Calculations on ZnTlF3 [Pm-3m, No. 221] with M08-SO yield a computed band gap of 7.5 eV.
With HSE06, we obtain for FePtAgNi5 [P4/mmm] a computed band gap of 0.0 eV.
With HSE06, we obtain for Sr4Ir4CdInSi2 [I4mm, No. 107] a computed band gap of 0.0 eV.
With SCAN0, we obtain for ordered Zn0.75Cd0.25Se [P-43m, No. 215] a computed band gap of 3.0 eV. Experiment gives Zn0.75Cd0.25Se (alloy, F-43m) a band gap of 2.46 eV (film, 15 K, photoluminescence).
With GW (G₀W₀@HSE06), we obtain for tribarium silicate (Ba3SiO5) [P-43m, No. 215] a computed band gap of 4.9 eV.
Calculations on CsMgBiBr6 [P312, No. 149] with LDA yield a computed band gap of 3.4 eV.
Calculations on AlB3N3P [R3m] with HSE12s yield a computed band gap of 0.0 eV.
With mBJ, we obtain for InAl3N4 [Amm2] a computed band gap of 2.9 eV.